Calculated properties

crystal, space group, system, method, bulk elastic modulus [GPa], lab value
CdZnSSe, Pmm2, -, PET-MAD-S 1.6 (machine-learned potential), 60, -
W₂MoS₉ (tungsten molybdenum sulfide), Cmmm, -, PET-MAD-S 1.6 (machine-learned potential), 78, -
zinc-blende Si₀.₅Ge₀.₅, F4̄3m, -, GFN1-xTB (tight binding), 76, -
InGaAlSb₃ (indium gallium aluminum antimonide), P3m1, -, PET-MAD-S 1.6 (machine-learned potential), 46, -
FeAs2, Pnnm, -, DFT (LDA), 169, -
SrBiO₂Cl, Cmcm, on the lattice of SrBiO2Br, PET-OMat-S+D3(BJ) (machine-learned potential), 37, -
w-BN, P6₃mc, -, PET-OMat-S (machine-learned potential), 360, "bulk modulus = 400 GPa (wurtzite, 300 K)"
rock-salt ZrC, Fm-3m, -, DFT-PBE, 225, "bulk modulus = 223 GPa (cubic, 293 K, polycrystal average from single-crystal data)"
InB₃P₄, P4̄3m, -, DFT-PBE, 117, -
Mn₃AgZn₄ intermetallic, Cmmm, -, SevenNet-l3i5 (machine-learned potential), 90, -
MgGeNBi, P3m1, -, DFT-PBE, 37, -
PtNi3Si2, P-3m1, -, SevenNet-0 (machine-learned potential), 231, -
HfCu intermetallic, Pm3̄m, -, AM05, 153, -
BaSrW₂O₆ (barium strontium tungsten oxide), Fm3̄m, -, PET-OMat-S (machine-learned potential), 151, -
AuCoSn₂ intermetallic, Imm2, -, PET-OMat-S (machine-learned potential), 95, -
CoCu₃Al₃ intermetallic, R3m, -, MACE-MPA-0 (machine-learned potential), 114, -
AgZn, Pm-3m, on the lattice of AgCd, PBE+D3(BJ), 32, -
Pt, -, -, DFT-PBEsol, 285, bulk modulus = 277 GPa (equation of state from compression to 100 GPa)
V₂Re₃CoGa₂ intermetallic, R3m, -, MACE-MPA-0 (machine-learned potential), 263, -
In3AsSb2, I-4m2, -, PET-OMAD-S (machine-learned potential), 46, -
alpha-Fe, -, -, DFT-PBE, 185, "bulk modulus = 169.8 GPa (293 K, soft iron)"
LiBiBr₆ (lithium bismuth bromide), R3̄, -, PET-MAD-S 1.6 (machine-learned potential), 14, -
marcasite RuP₂, -, -, DFT-PBE, 189, -
AlNbC₂ (aluminum niobium carbide), R3̄m, -, DFT-PBE, 240, -